Calculated properties

r2SCAN run on Fe4Co5Ge (space group C2/m) finished: mean energy of a set of vacancies = 1.41 eV
HSE06 run on Sr2GeSe4 (space group Ama2) finished: calculated band gap = 2.75 eV [experimental value: band gap 2.0 eV (optical)]
r2SCAN run on InGaTe (space group P3m1) finished: net moment = 0.00 μB per atom
r2SCAN run on LiLa3Ge3 (space group C2/m) finished: volume = 25.4 Å³ per atom
HSE06 run on La9Al5S21 (space group R3) finished: volume = 23.4 Å³ per atom
r2SCAN run on CaTi2O5 (space group Pbam) finished: volume = 11.8 Å³ per atom
r2SCAN run on ErBiO3 (space group R3c) (remark: 4f moments left out) finished: net moment = 0.00 μB per atom
the study of a defect (r2SCAN, along one configuration coordinate) run on MgBeSn2P4 (space group I-4), Ag substitutional on Mg finished: width of the defect's emission band at half its height, at 300 K = 0.21 eV, defect's Huang-Rhys factor = 4.1
HSE06 run on AuInSe2 (space group I-42m) finished: calculated least direct gap = 2.71 eV, calculated band gap with spin-orbit coupling = 2.23 eV
r2SCAN+rVV10 run on Sr6Zn2O (space group P21/c) finished: net moment = 0.00 μB per atom
r2SCAN+rVV10 run on CsGdHgTe3 (space group Cmcm) finished: mean electron mass = 0.36 electron masses
HSE06 run on CeCuGeH (space group P-3m1) finished: net moment = 0.02 μB per atom
r2SCAN run on TaMo2 (space group I4/mmm) finished: density = 12.64 g/cm³, energy above competing phases = -7 meV/atom, cohesive energy = 6.59 eV/atom, states at Fermi level = 0.37 per eV per atom
r2SCAN, for its lowest face run on Ag3PO4 (space group P-43n) finished: surface energy = 0.46 J/m², ionisation energy of the face = 5.30 eV
r2SCAN run on Fe6Ga5 (space group C2/m) finished: energy of the cheapest swap of two unlike atoms = 0.51 eV
r2SCAN run on MgSO3 (space group R-3) finished: volume = 11.8 Å³ per atom